Simulation summary

Crystal  Space group  System  lab value  Method  Remark  Result
HfCo2Sn  P42/mmc  spins alternating (110) planes  HfCo2Sn (L2_1, Fm-3m): saturation moment per atom = 0.388 μB  r²SCAN  doubtful  net magnetic moment 0.00 μB per atom
monoclinic CuFe2Se4  C2/m  -  -  PET-OMat-S (machine-learned potential)  -  volume 17.3 Å³ per atom
orthorhombic Br2LiO4Sb3  Amm2  biaxially strained by +2% in the (100) plane  -  r²SCAN  -  volume 18.3 Å³ per atom
orthorhombic C3H3BrO2  Cmc21  at p = 2 GPa  -  rVV10  -  theoretical band gap 2.64 eV
rock-salt BiLu  -  -  -  WC  -  density of states within about 0.2 eV of the Fermi level 0.152 states/eV per atom; mean Fermi velocity 7.555 10⁵ m/s
trigonal SeTeZr  P-3m1  -  -  r2SCAN+D3(BJ)  -  density 5.858 g/cm³; mean distance to the nearest neighbour 2.777 Å; lattice constant a 3.881 Å; lattice constant c 25.89 Å; mean distance from the Zr site to its 6 nearest neighbours 2.796 Å
trigonal O15Pb5Sb3Ta  P3m1  -  -  mBJ  -  hole mass (harmonic mean over directions) 5.880 m_e
monoclinic CaCuF6  C2/m  -  -  HSE  -  largest spin moment on one atom 0.543 μB
orthorhombic BCo2Fe  Pnma  biaxially strained by -0.5% in the (100) plane  -  GGA-PBEsol  -  lattice constant a 5.236 Å; lattice constant b 6.453 Å; lattice constant c 4.326 Å; density 8.386 g/cm³; mean distance to the nearest neighbour 2.037 Å; shortest distance from Co to its first shell of neighbours 2.019 Å
tetragonal FePdSc4  P4/mmm  lattice parameters set to Sc4FeCo values  -  DFT-LDA  -  density of states within about 0.2 eV of the Fermi level 0.910 states/eV per atom
orthorhombic Ga2Y9Zn  Cmmm  -  -  PBEsol+U  -  volume 26.7 Å³ per atom
tetragonal As4GeVZn2  I-42m  -  -  r²SCAN  not the ground state  formation energy -0.18 eV per atom
orthorhombic CuIrZn6  Pmm2  -  -  GGA-PBEsol  -  theoretical band gap 0.00 eV
trigonal BaSn2Te3  P-3m1  ordered, space group P3m1, 33% unlike pairs  -  WC  doubtful: it includes the strain energy of another functional's geometry  energy relative to the P-3m1 order with 33% unlike pairs -1.934 meV/atom
LiBSe2  I-42d  -1% uniaxial strain along [001]  -  DFT-LDA  -  hole mass (harmonic mean over directions) 0.355 m_e; median energy of the optical transitions 5.804 eV; energy relative to the unstrained cell 0.180 meV/atom; uniaxial stress, positive in tension -0.309 GPa
Bi2Te3  -  sheet  -  GGA-PBEsol  -  electron affinity 4.22 eV
orthorhombic B4Co2Ti  Immm  -  -  revTPSS  -  density of states within about 0.2 eV of the Fermi level 0.408 states/eV per atom
hexagonal BMn6Si2  P-62m  NSP calculation  -  r²SCAN  -  refractive index at 589 nm 2.693; refractive index at 193 nm 2.043; extinction coefficient at 193 nm 1.867
Cu9Zn2Ge  P4/mmm  -  -  GGA-PBEsol  -  lowest optical phonon at the zone centre (negative if imaginary) 89.84 cm⁻¹
defect chalcopyrite Ga2MnSe4  -  uniaxially strained by +0.5% along [001]  unstrained Ga2MnSe4 (I-4): volume = 24.76 Å³/atom (diffraction)  TPSS  -  volume 25.4 Å³ per atom
trigonal Ga3In5SSe7  P3m1  at p = 2 GPa  -  HSE06+D3  -  volume 25.9 Å³ per atom
VRh  Pmma  -  -  r2SCAN+SOC  -  formation energy -0.39 eV per atom
La2ScGaO6  C2/m  -  -  SevenNet-l3i5 (machine-learned potential)  -  lowest optical phonon at the zone centre (negative if imaginary) 82.63 cm⁻¹
cubic HfLiPd2  Fm-3m  -  -  BLYP  -  theoretical band gap 0.00 eV
Y3Sc3C2  C2/m  C2/m order with 50% unlike pairs  -  TM  doubtful: it includes the strain energy of another functional's geometry  formation energy -0.26 eV per atom
tetragonal BaCu2GeSn  I4mm  biaxially strained by +1.2% in the (001) plane  -  mBEEF  -  theoretical band gap 0.00 eV
tetragonal CuNi6Ru  P4/mmm  -  -  GGA-PBEsol  -  formation energy 0.06 eV per atom
Sn4HgSeTe4  I4mm  +4.5% shear strain between [110] and [001]  -  r2SCAN+rVV10  -  density of states within about 0.2 eV of the Fermi level 0.257 states/eV per atom
H4FeO2Br2  C2/m  -  -  r²SCAN  doubtful  hole mass (harmonic mean over directions) 4.348 m_e
CsCl-type CdO  -  at p = 3 GPa  CdO (cubic, Fm-3m) at ambient pressure: density = 8150 kg/m³ (298 K)  r²SCAN  -  lattice constant a 2.882 Å; density 8.910 g/cm³; mean distance to the nearest neighbour 2.496 Å; shortest distance from Cd to its first shell of neighbours 2.496 Å; longest distance from Cd to its first shell of neighbours 2.496 Å; change in volume -1.862 %
cubic Co2TiZr  Fm-3m  biaxially strained by -1.6% in the (111) plane  -  EAM (force field)  -  volume 14.7 Å³ per atom
C6H11AuCl2S3  P212121  +2% uniaxial strain along [001]  -  HSE06+D3  -  theoretical smallest direct gap 4.719 eV; hole mass (harmonic mean over directions) 4.881 m_e